DFT results

Crystal  Space group  Case  Functional  Volume [Å³ per atom]  observed
sodium cobalt oxide  Pmmn  +2% uniaxial deformation along [001]  MACE-MPA-0+D3(BJ) (machine-learned potential)  10.5  -
Ga$_5$N$_6$Sc  R3  -  r2SCAN  11.9  -
W  Im-3m  -  rSCAN  15.7  volume = 15.85 Å³/atom (diffraction)
C$_7$Si$_6$Sn  R3m  +1% isotropic strain within the (0001) plane  PBEsol  11.3  -
A15 Mo3Pt  Pm-3n  -  PBE  15.7  volume = 15.50 Å³/atom (diffraction)
Sn6S5Se  Amm2  -3% biaxial strain in the (001) plane  LDA  22.1  -
Ca$_2$NaO$_{10}$V$_3$  P4/mmm  -  PBE  12.3  -
Mg4S3Te  Pm  -  r2SCAN  25.0  -
beta-gallium oxide  -  +2% isotropic strain within the (100) plane  GFN1-xTB (tight binding)  11.4  unstrained Ga2O3 (C2/m): volume = 10.44 Å³/atom (273 K, diffraction)
O$_6$ReW  P4/mmm  at a pressure of 9 GPa  PBEsol  13.1  -
CaMgTe$_4$  P2$_1$/c  -  PET-OMAD-S (machine-learned potential)  31.4  -
BiK$_4$O$_5$P  Amm2  -  PBE  22.9  -
KLaO$_6$Sn$_2$  P4/mmm  +1.5% isotropic strain within the (110) plane  LDA  13.3  -
CrO$_6$W  P2$_1$  -  PBEsol  13.0  -
Os2CdZn4Ga  R-3m  at 4 GPa  PBE  14.6  -
Cu$_5$Ni  C2/m  -2% isotropic strain within the (001) plane  PBEsol  10.8  -
C14 Al$_2$Hf  P6$_3$/mmc  +1.6% isotropic strain within the (0001) plane  PBEsol  17.3  -
lithium gallate  P4mm  -  rev-vdW-DF2  13.6  LiGaO2 (Pna21): volume = 10.75 Å³/atom (diffraction)
B$_3$InN$_4$  Imm2  at a pressure of 3 GPa  rVV10  10.8  -
ordered Mg$_{0.25}$Cd$_{0.25}$Zn$_{0.5}$O  P3m1  +2% uniaxial deformation along [11-20]  PBE  13.5  -
CGe$_3$PbSi$_3$  R3m  at a pressure of 1.5 GPa  PBEsol  19.7  -
SnSi4C3Ge2  P3m1  -  PBEsol  15.2  -
O$_6$PbSrZr$_2$  I-42m  -  PBEsol  13.8  -
CuNiPdSn  F-43m  -  PET-OMat-S (machine-learned potential)  14.7  -